Computed values

We ran r2SCAN+DMFT at 600 K with J = 0.57 eV and a fixed double counting, paramagnetic on MgTi4Mn2 (space group I4/mmm) (j: 0.57, double counting: fixed, bands: r2scan, kelvin: 600) and found that its DMFT bandgap Eg in the PM phase is 0.0 eV, its largest PM-state long-lived site magnetic moment along one axis calculated with DMFT is 1.07 μB and its largest instantaneous local magnetic moment along one axis from DMFT is 2.16 μB. When Ti₃MnFe₂N (space group F4̄3m, no. 216) (double counting: fixed, bands: pbesol, kelvin: 600) is calculated with PBEsol+DMFT at 600 K with a fixed double counting, paramagnetic, the DMFT bandgap Eg in the PM phase is 0.0 eV, the mass renormalisation factor within DMFT is 2.00, the coefficient of the T-linear electronic heat capacity per formula unit in DMFT is 66.7 mJ/(mol K²), the largest PM-state long-lived site magnetic moment along one axis calculated with DMFT is 1.25 μB and the largest instantaneous local magnetic moment along one axis from DMFT is 2.42 μB. When HfTi₂Fe₂Rh₃Sn₃ (space group Imm2, no. 44) (double counting: fixed, bands: r2scan, kelvin: 600) is calculated with r2SCAN+DMFT at 600 K with a fixed double counting, paramagnetic, the DMFT bandgap Eg in the PM phase is 0.0 eV, the largest PM-state long-lived site magnetic moment along one axis calculated with DMFT is 0.89 μB and the largest instantaneous local magnetic moment along one axis from DMFT is 1.84 μB. Experimentally, V2O3 (monoclinic, antiferromagnetic insulator, C2/c) has a band gap of 0.75 eV (single crystal, optical conductivity). We ran r2SCAN+DMFT at 600 K, paramagnetic on monoclinic V₂O₃ (double counting: following, kelvin: 600) and found that its DMFT bandgap Eg in the PM phase is 0.0 eV, its largest PM-state long-lived site magnetic moment along one axis calculated with DMFT is 1.84 μB and its largest instantaneous local magnetic moment along one axis from DMFT is 2.11 μB. We ran PBEsol+DMFT at 600 K with a fixed double counting, paramagnetic on Ti₇Si (space group Im3̄m, no. 229) (double counting: fixed, bands: pbesol, kelvin: 600) and found that its DMFT bandgap Eg in the PM phase is 0.0 eV, its mass renormalisation factor within DMFT is 1.33, its coefficient of the T-linear electronic heat capacity per formula unit in DMFT is 44.2 mJ/(mol K²), its largest PM-state long-lived site magnetic moment along one axis calculated with DMFT is 0.38 μB and its largest instantaneous local magnetic moment along one axis from DMFT is 1.70 μB. When VMn₃Al₂ (space group P3̄m1, no. 164) (double counting: fixed, bands: r2scan, kelvin: 600) is calculated with r2SCAN+DMFT at 600 K with a fixed double counting, paramagnetic, the DMFT bandgap Eg in the PM phase is 0.0 eV, the largest PM-state long-lived site magnetic moment along one axis calculated with DMFT is 2.10 μB and the largest instantaneous local magnetic moment along one axis from DMFT is 2.67 μB. When Co3Ni4Ge (space group R-3m) (double counting: fixed, bands: r2scan, kelvin: 600) is calculated with r2SCAN+DMFT at 600 K with a fixed double counting, paramagnetic, the DMFT bandgap Eg in the PM phase is 0.0 eV. We ran r2SCAN+DMFT at 600 K with a fixed double counting, paramagnetic on FeNb₄Te₄ (space group Ibam, no. 72) (double counting: fixed, bands: r2scan, kelvin: 600) and found that its DMFT bandgap Eg in the PM phase is 0.0 eV, its mass renormalisation factor within DMFT is 1.30 and its largest instantaneous local magnetic moment along one axis from DMFT is 1.82 μB.